Simulation summary

CoMnSe3 (space group C2/m) was studied in r2SCAN+rVV10, where its volume per atom equals 18.4 Å^3/atom.
Within DFT-r2SCAN, Co3In (space group P63/mmc) is found to have a volume per atom of 13.8 Å^3/atom.
Within r2SCAN+rVV10, Ge2VS7 (space group C2/m) is found to have a volume per atom of 21.3 Å^3/atom.
MgScTiS4 (space group Imma) was studied in DFT-r2SCAN, where its volume per atom equals 20.8 Å^3/atom.
Within DFT-r2SCAN, YGe3N5 (space group P-6m2) is found to have a volume per atom of 12.0 Å^3/atom.
Within DFT-r2SCAN, V5Si3 (space group Pnma) is found to have a volume per atom of 13.3 Å^3/atom. Experiment gives V5Si3 (I4/mcm) a volume of 13.21 Å³/atom (diffraction).
Cu5AlSi (space group P21/m) was studied in DFT-r2SCAN, where its volume per atom equals 11.9 Å^3/atom.
Within DFT-r2SCAN, Cu5MoO4 (space group P-1) is found to have a volume per atom of 13.4 Å^3/atom.
Within DFT-PBEsol, Ni2Pd3 (space group P4/nmm) is found to have a volume per atom of 13.0 Å^3/atom.
Within r2SCAN+U, Ni2TiO4 (space group Cmmm) is found to have a volume per atom of 10.5 Å^3/atom.
Within r2SCAN+rVV10, GaMoSbSe5 (space group P1) is found to have a volume per atom of 24.6 Å^3/atom.
Within r2SCAN+rVV10, Cd2PCl (space group P-4m2) is found to have a volume per atom of 26.8 Å^3/atom.
Within r2SCAN+U, Mg2ZrO4 (space group P4122) is found to have a volume per atom of 11.9 Å^3/atom.
LiTcO4 (space group F-43m) was studied in DFT-r2SCAN, where its volume per atom equals 24.8 Å^3/atom.
Within DFT-r2SCAN, GaMoO2 (space group C2/m) is found to have a volume per atom of 11.8 Å^3/atom.
Within DFT-r2SCAN, Cu2Ti2O5 (space group C2) is found to have a volume per atom of 12.3 Å^3/atom.
ThFe2B2 (space group P6222) was studied in DFT-r2SCAN, where its volume per atom equals 12.7 Å^3/atom.
HP-Bi2O3 (space group P31c) was studied in optB86b-vdW, where its volume per atom equals 15.7 Å^3/atom. When Bi2O3 (P-421c) is measured, the volume is 16.91 Å³/atom (diffraction).
Nb15Al3Sn2 (space group P2/m) was studied in DFT-r2SCAN, where its volume per atom equals 18.1 Å^3/atom.
CoNbF6 (space group C2/c) was studied in r2SCAN+U, where its volume per atom equals 13.2 Å^3/atom.
Within r2SCAN+U, Ni2SiO5 (space group C2/m) is found to have a volume per atom of 10.6 Å^3/atom.
Within DFT-r2SCAN, Cr2W2O9 (space group C2/c) is found to have a volume per atom of 10.9 Å^3/atom.
Within DFT-r2SCAN, CaPd5C3 (space group P1) is found to have a volume per atom of 14.1 Å^3/atom.
Within r2SCAN+rVV10, Sn3MoO6 (space group P21/c) is found to have a volume per atom of 14.6 Å^3/atom.